Compound	Symmetry	Case	Method	Remark	Result	observed
Nb₂Pt₃	Immm	-	MACE-MPA-0 (machine-learned potential)	-	shear modulus (Hill average) 96.78 GPa; Young's modulus (Hill average) 253.1 GPa; Poisson's ratio (Hill average) 0.308; longitudinal speed of sound in a polycrystal 4.716 km/s; transverse speed of sound in a polycrystal 2.486 km/s; elastic Debye temperature 326.0 K	-
CrGa	P2₁3	-	DFT-PBEsol	not the ground state; doubtful	lowest optical phonon at the zone centre (negative if imaginary) 18.53 cm⁻¹	-
Ti₃Se₂	I4/mmm	-	r2SCAN+D3(BJ)	-	lattice constant a 3.347 Å; lattice constant c 16.32 Å; density 5.478 g/cm³; mean distance to the nearest neighbour 2.588 Å; mean distance from Se to its 5 nearest neighbours 2.588 Å	-
LiCa₂NTe	P4/mmm	-	HLE16	-	calculated band gap 1.18 eV	-
ordered CsSbS₀.₅Te₁.₅	P1	-	DFT-r2SCAN	-	lowest optical phonon at the zone centre (negative if imaginary) 20.08 cm⁻¹; mean electronic relative permittivity 5.892; long-wavelength refractive index (mean over directions) 2.427	-
AgTeF6	Fm-3m	-	DFT-HSE06	-	formation energy -1.77 eV/atom	-
LaTiPt₂Ge₂	P3̄m1	-	MS-B86bl	-	formation energy -1.05 eV/atom	-
YNi₃Cu₂	P6/mmm	-	MACE-MPA-0 (machine-learned potential)	-	elastic constant C44 57.76 GPa; Poisson's ratio (Hill average) 0.284; longitudinal speed of sound in a polycrystal 5.201 km/s; transverse speed of sound in a polycrystal 2.856 km/s; elastic Debye temperature 391.4 K	-
BaCu2HfS4	I222	-	DFT-PBEsol	without LO-TO splitting	highest zone-center phonon frequency 367 cm-1	-
ordered NbOI₀.₅Br₁.₅	P1	-	HSE06+D3(BJ)	-	shear modulus (Hill average) 26.20 GPa; Young's modulus (Hill average) 63.46 GPa; highest zone-centre vibration of the computed cell 532.3 cm⁻¹; energy of mixing from NbOBr2 and NbOI2 in the C2 structure 2.598 meV/atom; Poisson's ratio (Hill average) 0.211	-
ordered In₀.₇₅Ga₀.₂₅Se₀.₅S₀.₅	R3m	+1.5% uniaxial strain along [11-20]	r2SCAN-L	-	calculated band gap 0.88 eV	-
CaCdHgF6	Imm2	on the lattice of SrCaHgF6	PBEsol+D3(BJ)	-	calculated smallest direct gap 2.469 eV	-
ordered Rb₀.₅Cs₀.₂₅K₀.₂₅AgS	C2/m	-	SCAN+rVV10	-	volume 26.6 Å³/atom	-
Pt₆SnPb₅	R32	-2.25% biaxial strain in the (0001) plane	DFT-HSE06	without LO-TO splitting	highest zone-center phonon frequency 176 cm-1	-
AlAg	Pmmn	-	DFT (LDA)	-	volume 15.7 Å³/atom	AlAg (R-3m): volume = 17.18 Å³/atom (diffraction)
TaMn₂Ga	P4/mmm	-	PET-OMat-S (machine-learned potential)	-	volume 13.6 Å³/atom	-